First-principles data

Task: estimate the DFT (PBEsol) result for InAl₄SbAs₄ (Imm2, orthorhombic) ((001)-plane biaxial strain: +1%).
Answer: average volume per atom 25.3 Å3/atom

Task: estimate the PET-OMat-S (machine-learned potential) result for Ti2WIn (P4/mmm).
Answer: average volume per atom 17.7 Å3/atom

When unstrained BN (F-43m) is measured, the volume is 5.91 Å³/atom (diffraction).
Q: What does SCAN+rVV10 give for boron nitride (P-6m2, hexagonal) (+0.5% [0001] uniaxial strain)?
A: The average volume per atom is 8.8 Å3/atom.

Task: estimate the HSE06 hybrid DFT result for CrTaAs2 (P-3m1).
Answer: average volume per atom 17.4 Å3/atom

Task: estimate the r2SCAN meta-GGA result for MgY₃C (Pm-3m, cubic) (+3% [110] uniaxial strain).
Answer: average volume per atom 25.3 Å3/atom

Task: estimate the MACE-MPA-0 (machine-learned potential) result for Y₂GeMoO₈ (I-4, tetragonal).
Answer: average volume per atom 12.4 Å3/atom

Q: What does PBEsol+D3(BJ) give for CaNa₂S₂ (P-3m1, trigonal)?
A: The average volume per atom is 21.3 Å3/atom.

Task: estimate the DFT (PBEsol) result for NaRuF₆ (R-3, rhombohedral) (remark: doubtful: two programs disagree under PBEsol).
Answer: average volume per atom 16.7 Å3/atom

As measured, SnTe (Fm-3m) has a volume of 31.55 Å³/atom (diffraction).
Task: estimate the rVV10 result for SnTe (P3m1).
Answer: average volume per atom 36.8 Å3/atom

Q: What does DFT (PBEsol) give for Sn2Pb3Si3 (Cmm2) (+0.5% biaxial strain in the (001) plane)?
A: The average volume per atom is 30.7 Å3/atom.

Q: What does vdW-DF3-opt2 give for B₄NP₃ (P3m1, trigonal)?
A: The average volume per atom is 10.3 Å3/atom.

Measurements on unstrained Pt (Fm-3m) find a volume of 15.08 Å³/atom (diffraction).
Task: estimate the DFT (PBEsol) result for platinum (Fm-3m, cubic) ((111)-plane biaxial strain: +0.75%).
Answer: average volume per atom 15.1 Å3/atom